{"compound": "AgAlCoRu", "space_group": "#216", "system": "at the lattice parameters of RuRhAgAl", "method": "DFT (PBEsol)", "theoretical E_g [eV]": 0.00}
{"compound": "InN₂Sc", "space_group": "#156", "method": "GW (G0W0@PBE)", "theoretical E_g [eV]": 2.04}
{"compound": "HfSe₂SnTe₂", "space_group": "#5", "system": "uniaxial strain ε = +1.5% along [100]", "method": "HSE06 hybrid DFT", "theoretical E_g [eV]": 1.04}
{"compound": "CdSnSi2O7", "space_group": "C2", "system": "+1.5% biaxial strain in the (001) plane, other dimensions held", "method": "DFT (PBE)", "theoretical E_g [eV]": 2.36}
{"compound": "AlLa₂MnO₆", "space_group": "#148", "system": "at the lattice parameters of La₂MnFeO₆", "method": "DFT (PBE)", "theoretical E_g [eV]": 0.00}
{"compound": "AlGaSb₂", "space_group": "#156", "method": "WC+SOC", "theoretical E_g [eV]": 0.00}
{"compound": "Mg₂O₃Zn", "space_group": "#139", "system": "(001)-plane biaxial strain: +1.5%", "method": "HSE06 hybrid DFT", "theoretical E_g [eV]": 4.24}
{"compound": "W2S3Te", "space_group": "Pmn21", "method": "HSE06@PBE", "theoretical E_g [eV]": 0.84}
{"compound": "Sc3AlN4", "space_group": "Cmmm", "method": "PBE0", "theoretical E_g [eV]": 1.94}
{"compound": "MgAl2Se4", "system": "sheet", "method": "DFT (PBE)", "theoretical E_g [eV]": 1.37}
{"compound": "Ga₄SrTi", "space_group": "#191", "method": "r2SCAN meta-GGA", "theoretical E_g [eV]": 0.00}
{"compound": "α-cesium tin triiodide", "space_group": "#221", "method": "HSE06@PBE", "theoretical E_g [eV]": 0.96}
{"compound": "fluorite lead difluoride", "method": "TASK", "theoretical E_g [eV]": 6.28, "observed": "band gap 5.0 eV (cubic)"}
{"compound": "SSeW", "space_group": "#160", "method": "r²SCAN+D3(BJ)", "theoretical E_g [eV]": 1.08, "observed": "SSeW (R3m): optical gap 1.77 eV (film, 1 layer, 295 K, micro-photoluminescence peak)"}
{"compound": "BaCaFeNbO₆", "space_group": "#216", "method": "DFT (PBE)", "theoretical E_g [eV]": 0.00}
{"compound": "AlGa₂InO₆", "space_group": "#146", "system": "-4.5% strain along [11̄00], no Poisson relaxation", "method": "PBE+D4", "theoretical E_g [eV]": 2.66}
{"compound": "MoNb", "space_group": "#65", "system": "(001)-plane biaxial strain: -1%", "method": "SCAN", "theoretical E_g [eV]": 0.00}
{"compound": "NaBiS2", "space_group": "R-3m", "method": "HSE06@PBE", "theoretical E_g [eV]": 2.11, "observed": "NaBiS2 (alloy, Fm-3m): band gap 1.4 eV (nanostructure, optical absorption)"}
{"compound": "As₅Ga₆P", "space_group": "#156", "system": "(101̄0)-plane biaxial strain: +2.4%", "method": "PBE0@PBE", "theoretical E_g [eV]": 1.53}
{"compound": "PdAu2Sn", "space_group": "F-43m", "method": "RPBE", "theoretical E_g [eV]": 0.00}
{"compound": "S₃SeW₂", "system": "2D sheet, uniaxial ε = +3% along the shortest lattice translation", "method": "r2SCAN meta-GGA", "theoretical E_g [eV]": 1.90}
{"compound": "As₈Te₉", "space_group": "#166", "system": "(0001)-plane biaxial strain: -1%", "method": "PBE+D4", "theoretical E_g [eV]": 0.00}
{"compound": "rock-salt gallium(III) nitride", "method": "r²SCAN+D3(BJ)", "theoretical E_g [eV]": 0.84, "observed": "GaN (wurtzite, P63mc): band gap 3.4 eV (at Γ)"}
{"compound": "BiCu₂Sb", "space_group": "#187", "system": "(0001)-plane biaxial strain: -3%", "method": "r2SCAN meta-GGA", "theoretical E_g [eV]": 0.00}